First-principles data

DFT (PBEsol) run on Zr6CN5 [C2/m] finished: volume = 12.0 Å³/atom
GFN1-xTB (tight binding) run on monoclinic tungsten molybdenum sulfide (WMo2S6) [Cm], -1.5% biaxial strain in the (001) plane finished: volume = 16.9 Å³/atom
PET-OMat-S (machine-learned potential) run on monoclinic Pb2SiGe3 [Cm], +2.4% uniaxial strain along [001] finished: volume = 29.5 Å³/atom
optB88-vdW run on 1T-hafnium(IV) selenide finished: volume = 25.6 Å³/atom
MACE-MPA-0+D3(BJ) (machine-learned potential) run on monoclinic gallium aluminum oxide (GaAlO3) [Cm] finished: volume = 10.1 Å³/atom
GFN1-xTB (tight binding) run on monoclinic NbTi5C2N2 [C2], +2% biaxial strain in the (001) plane finished: volume = 10.8 Å³/atom
r2SCAN+D3(BJ) run on orthorhombic AlB3N4 [Imm2], at 6 GPa finished: volume = 8.9 Å³/atom
SevenNet-l3i5 (machine-learned potential) run on tetragonal intermetallic TiCo2Al [P4/mmm], +1% biaxial strain in the (001) plane finished: volume = 12.6 Å³/atom
DFT (PBE) run on TaW2N3 [P-62c], -1.2% biaxial strain in the (0001) plane finished: volume = 10.3 Å³/atom
DFT (PBEsol) run on rhombohedral barium metatitanate [R3m], -1.6% uniaxial strain along [0001] finished: volume = 12.7 Å³/atom; vs experiment: unstrained BaTiO3 (R3m): volume 12.83 Å³/atom (diffraction)
PW91 run on hexagonal HfMoCN [P-6], at 12 GPa finished: volume = 11.6 Å³/atom
DFT (PBEsol) run on tetragonal AlS (aluminium monosulfide) [I4/mcm], at 2 GPa finished: volume = 18.6 Å³/atom
DFT (PBEsol) run on O3-NaCoO2 [R-3m], +2.4% uniaxial strain along [1-100] finished: volume = 9.4 Å³/atom
PET-MAD-S 1.6 (machine-learned potential) run on tetragonal intermetallic TiTaMo6 [P4/mmm] finished: volume = 16.0 Å³/atom
PET-MAD-S 1.6 (machine-learned potential) run on orthorhombic ZrPN3 [Amm2] finished: volume = 14.6 Å³/atom
DFT (r2SCAN) run on hexagonal hafnium copper germanide (Hf3Cu4Ge2) [P-62m] finished: volume = 15.3 Å³/atom
DFT (PBEsol) run on Li2MgSn [Fm-3m] finished: volume = 18.3 Å³/atom
r2SCAN+D4 run on cubic BSb (boron antimonide) [F-43m] finished: volume = 18.0 Å³/atom
PET-OMat-S (machine-learned potential) run on hexagonal tantalum niobium nitride (TaNb2N3) [P-6m2], -1.5% biaxial strain in the (0001) plane finished: volume = 10.8 Å³/atom
DFT (PBE) run on monoclinic Sr2AlTaO6 (strontium aluminum tantalate) [C2/m] finished: volume = 12.2 Å³/atom
MACE-MPA-0 (machine-learned potential) run on NdAu2Ge2 [I4/mmm] finished: volume = 20.9 Å³/atom
Stillinger-Weber (force field) run on orthorhombic cadmium zinc selenide (Cd4Zn3Se7) [Imm2] finished: volume = 25.5 Å³/atom
DFT (r2SCAN) run on monoclinic intermetallic Cu2PdSn [P2_1/m], -0.5% biaxial strain in the (001) plane finished: volume = 14.7 Å³/atom
DFT (LDA) run on InN [F-43m] finished: volume = 15.0 Å³/atom; vs experiment: InN (P63mc): volume 15.39 Å³/atom (diffraction)